Computed values

Task: estimate the vdW-DF-cx result for VRh2Cu (Ama2) (remark: doubtful: it includes the strain energy of another functional's geometry).
Answer: formation enthalpy -0.25 eV/atom

Task: estimate the PET-OMat-S (machine-learned potential) result for K2SnBrI3 (Immm) (remark: without LO-TO splitting).
Answer: top zone-centre optical mode 99 1/cm

Q: What does SevenNet-l3i5 (machine-learned potential) give for NiSnF6 (R-3)?
A: The volume is 14.1 Å3/atom.
Experimentally, NiSnF6 (R-3) has a volume of 13.18 Å³/atom (diffraction).

Q: What does DFT-PBEsol give for MgCdZn2Te4 (Cm)?
A: The formation enthalpy is -0.49 eV/atom.

Q: What does PBEsol+D3 give for F (fluorine) (Fmmm)?
A: The computed Eg is 2.54 eV.

Q: What does DFT (r2SCAN) give for ordered Sn0.25Si0.25Ge0.5 (P3m1) (+4.5% strain applied along the [1-100] axis)?
A: The softest optical mode frequency at q = 0 (negative if unstable) is 35.56 1/cm.

Task: estimate the DFT-PBEsol result for SrYAgS2Se (Cmcm).
Answer: formation enthalpy -1.61 eV/atom

Q: What does SOGGA give for ZnV2O6 (Amm2) (remark: doubtful)?
A: The hole effective mass mh* harmonically averaged over directions is 1.657 m0.

Q: What does DFT (LDA) give for Y3PdAg2 (P4/mmm) (1.5 GPa)?
A: The volume is 21.1 Å3/atom.

Task: estimate the AK13 result for SrPbO2 (Pmc2_1).
Answer: electron effective mass 0.43 m0

Q: What does PET-OMat-S (machine-learned potential) give for ScGaAl2N4 (Pmm2) (+4.5% (001) biaxial strain, out-of-plane dimension fixed)?
A: The energy relative to the unstrained structure is 50.38 meV atom⁻¹ and the mean in-plane stress σ∥ (positive = tensile) is 13.82 GPa.

Q: What does vdW-DF3-opt2 give for Au (gold) (+3% strain applied along the [110] axis)?
A: The volume is 17.6 Å3/atom.
When unstrained Au (Fm-3m) is measured, the volume is 16.96 Å³/atom (diffraction).

Q: What does SevenNet-l3i5 (machine-learned potential) give for Mg2ZnCdSn2O8 (Imm2)?
A: The volume is 12.6 Å3/atom.

Task: estimate the DFT-PBEsol result for HfMoSn (I4mm).
Answer: volume 18.8 Å3/atom

Q: What does DFT (r2SCAN) give for CdZn3S3Se (R3m)?
A: The formation enthalpy is -0.89 eV/atom.

Q: What does AM05 give for MoPt2-type VNi2?
A: The density of states within about 0.2 eV of the Fermi energy is 0.857 states/eV per atom and the mean magnitude of the group velocity on the Fermi surface is 3.485 10⁵ m/s.

Task: estimate the DFT (LDA) result for Ta2CuAs4 (P-4m2).
Answer: volume 16.9 Å3/atom

Q: What does hybrid DFT (HSE06) give for Cd2ZnSe3 (P3m1) (lattice parameters set to Cd2ZnS3 values)?
A: The computed lowest direct band-gap energy E_dir is 1.953 eV.
In experiments on unstrained Cd2ZnSe3 (alloy, P63mc), the band gap is 1.99 eV (295 K, photoluminescence).

Task: estimate the DFT (r2SCAN) result for Sr4SbTe2Cl (I4/mmm) (biaxial ε∥ = +2.4%, (100) plane).
Answer: computed lowest direct band-gap energy E_dir 1.577 eV

Task: estimate the GAM result for La2P (Pnnm).
Answer: volume 34.5 Å3/atom

Task: estimate the PBEsol+DMFT result for Ni5As (Cmmm).
Answer: largest paramagnetic-state d-shell local moment at long times 0.176 Bohr magnetons, maximum short-time (τ = 0) d-shell moment 1.019 Bohr magnetons and mass enhancement factor 1.747

Task: estimate the DFT-PBEsol result for NaLa2RbTe4 (P2/m).
Answer: formation enthalpy -1.38 eV/atom

Q: What does r²SCAN+D3(BJ) give for In2GaAlAsP3 (Cm) (remark: doubtful: it includes the strain energy of another functional's geometry)?
A: The ΔH_mix relative to In2GaAlAs4 (Cm) and In2GaAlP4 (Cm) is 0.510 meV atom⁻¹.

Task: estimate the PET-OMat-S (machine-learned potential) result for chalcopyrite copper gallium telluride ([100] axis strained by +3%, remaining dimensions unchanged).
Answer: energy relative to the unstrained structure 5.130 meV atom⁻¹ and applied uniaxial stress (σ > 0 for tension) 1.921 GPa

Q: What does GW (G0W0@r²SCAN) give for CaCd2Zn2Te5 (R3m)?
A: The computed lowest direct band-gap energy E_dir is 1.784 eV.

Task: estimate the DFT (r2SCAN) result for MgAgSe2O6 (C2/m) (+1.2% strain applied along the [100] axis).
Answer: a-axis lattice constant 8.436 Å, cell length b 5.434 Å, c 6.457 Å, crystallographic density Dx 4.342 g cm⁻³, mean nearest-neighbour distance 1.768 Å and minimum first-shell distance around Mg 2.025 Å

Task: estimate the DFT-PBEsol result for Pd2AgZn (Fm-3m) (at 8 GPa) (remark: without LO-TO splitting).
Answer: top zone-centre optical mode 225 1/cm

Task: estimate the vdW-DF3-opt1 result for ordered Ti0.25Zr0.75 (P4/mmm) (lattice parameters set to TiTa3 values).
Answer: density of states within about 0.2 eV of the Fermi energy 1.230 states/eV per atom and mean magnitude of the group velocity on the Fermi surface 4.047 10⁵ m/s

Task: estimate the TASK result for Al3PAsSb (Cm).
Answer: electron effective mass 0.32 m0

Task: estimate the DFT-PBEsol result for Hf2InN (P63/mmc) (remark: without LO-TO splitting).
Answer: top zone-centre optical mode 543 1/cm

Task: estimate the r²SCAN+SOC result for AuCuSb2 (Amm2).
Answer: formation enthalpy 0.04 eV/atom

Q: What does r²SCAN+D3(BJ) give for orthorhombic SiSe2 (Ibam)?
A: The volume is 28.0 Å3/atom.
Measurements on it find a volume of 28.25 Å³/atom (diffraction).